* TiTe5 in #10: r2SCAN+rVV10 average volume per atom 31 Å3/atom
* RaSr7Al12O24Se2 in R3m: r2SCAN meta-GGA average volume per atom 18 Å3/atom
* Re3Co in #194: r2SCAN meta-GGA average volume per atom 14 Å3/atom
* PtSnS in #198: HSE06 hybrid DFT average volume per atom 19 Å3/atom
* TcBe16Sn8Ge7As32 in #81: r2SCAN meta-GGA average volume per atom 21 Å3/atom
* CuHg2InSe4 in I-42m: r2SCAN meta-GGA average volume per atom 27 Å3/atom
* Nb6IrGa in #200: revTPSS average volume per atom 17 Å3/atom
* Ca7Ag16CuSe16 in Cm: r2SCANh average volume per atom 23 Å3/atom
* Cu8Zn7Mo12O48 in P1: r2SCAN meta-GGA average volume per atom 13 Å3/atom
* FeAsTe in #14: r2SCAN+rVV10 average volume per atom 18 Å3/atom
* BiScTe3 in #160: HSE06+D3 average volume per atom 30 Å3/atom
* ZnSc2Se4 in Fd-3m: r2SCAN meta-GGA average volume per atom 24 Å3/atom
* Ti5Fe4Cu in #123: r2SCAN meta-GGA average volume per atom 13 Å3/atom
* MnNiP in #189: r2SCAN+rVV10 average volume per atom 12 Å3/atom
* MoGe in #198: r2SCAN meta-GGA average volume per atom 15 Å3/atom
* Ag16BiAl15Te8Se24 in #1: HSEsol average volume per atom 26 Å3/atom
* SrTi(BO3)2 in #148: HSE06 hybrid DFT average volume per atom 11 Å3/atom
* WGe2 in #180: r2SCAN meta-GGA average volume per atom 15 Å3/atom
* Ca5Tl2Bi6 in Pbam: r2SCAN+rVV10 average volume per atom 32 Å3/atom
* Pr2Ni2Cd in Cmmm: r2SCAN meta-GGA average volume per atom 22 Å3/atom [measured: Pr2Ni2Cd (P4/mbm): volume = 21.60 Å³/atom (diffraction)]
* Sn4Se4Br in #87: r2SCAN+rVV10 average volume per atom 29 Å3/atom
* Ag2IrO4 in C2/m: r2SCAN meta-GGA average volume per atom 13 Å3/atom
* EuInN in Cmcm: r2SCAN meta-GGA average volume per atom 19 Å3/atom
* NaTa2C3 in #164: r2SCAN meta-GGA average volume per atom 13 Å3/atom
* HfMoAl in #38: r2SCAN meta-GGA average volume per atom 17 Å3/atom
* Bi2Mn2O7 in #122: r2SCAN meta-GGA average volume per atom 12 Å3/atom
* Sr-åkermanite (Sr2MgSi2O7): r2SCAN+rVV10 average volume per atom 14 Å3/atom [measured: volume = 13.81 Å³/atom (293 K, diffraction)]
* La4Rh3Si in Pmm2: r2SCAN meta-GGA average volume per atom 24 Å3/atom
* Bi2AsTe in #166: r2SCAN+rVV10 average volume per atom 30 Å3/atom
* Cs2MnCl6 in #225: r2SCAN+U+rVV10 average volume per atom 29 Å3/atom
* Gd2ZrO5 in P21/c: r2SCAN meta-GGA average volume per atom 14 Å3/atom
* CrB-type TaB: r2SCAN meta-GGA average volume per atom 11 Å3/atom [measured: volume = 11.21 Å³/atom (diffraction)]